* Au2InSb (Pm, #6), zinc substituting for indium, site fraction 1/8: DFT-HSE06 (remark: doubtful: it includes the strain energy of another functional's geometry) ΔE_sub 0.34 eV
* epsilon-indium monoselenide: BEEF-vdW calculated largest Eg near the Fermi energy 0.474 eV, calculated energy of the lowest unoccupied state relative to the highest occupied state 0.474 eV [observed: band gap 1.31 eV (4 K, near-band-edge photoluminescence peak)]
* Ru3Ti5 (110) (P4/mmm, #123), 6.5 Å slab: HISS electron work function 4.45 eV
* hexagonal Li3Sb (P63/mmc), neutral Sb interstitial, under +2.4% of biaxial strain in the (0001) plane, 24-atom cell: WC calculated largest Eg near the Fermi energy 0.452 eV, calculated energy of the lowest unoccupied state relative to the highest occupied state 0.000 eV [observed: Li3Sb (hexagonal, P63/mmc): band gap 1.0 eV (n-type photocathode)]
* K2NiF4-type distrontium ruthenate (100), 7.7 Å slab: DFT-PBEsol γ_surf 1.12 J/m²
* CoCrP (001) (Pnma, #62), 13.1 Å slab: DFT-PBEsol electron work function 4.41 eV
* ordered Sn0.5Ge0.25Si0.25 (010) (P2_1/m, #11), 4.3 Å thick hydrogen-passivated film: vdW-DF2 (remark: doubtful: it includes the strain energy of another functional's geometry) γ (relative to bulk and molecular H2) 0.400 J/m²
* TiWSiGe3 (100) (C2, #5), 8.4 Å slab: DFT-r2SCAN mean density of states in a window of roughly ±0.2 eV centred on EF 0.445 states/eV per atom
* BiCuCa (10-10) (P6_3mc, #186), 8.0 Å slab: DFT-r2SCAN calculated minimum direct band gap 0.353 eV
* WSi, thin (101)-oriented layer, thickness: approx. 11 Å: DFT-PBEsol a-axis lattice constant 3.156 Å, cell parameter along the b axis 6.414 Å, average nearest-neighbor distance ⟨dNN⟩ 2.539 Å, separation of the outermost nuclei along the surface normal 10.06 Å
* NbSr3LiO6 (R-3c, #167), platinum substituting for lithium, site fraction 1/4: DFT-r2SCAN a-axis lattice constant 9.823 Å, lattice parameter c 11.29 Å, average of the 6 shortest interatomic distances from the doping site 2.505 Å, relative change in volume per atom 1.742 %
* TiClI2 (Ama2), Hf substituting for Ti, 1 in 8: r2SCAN+rVV10 (remark: doubtful) average of the 2 shortest interatomic distances from the doping site 2.487 Å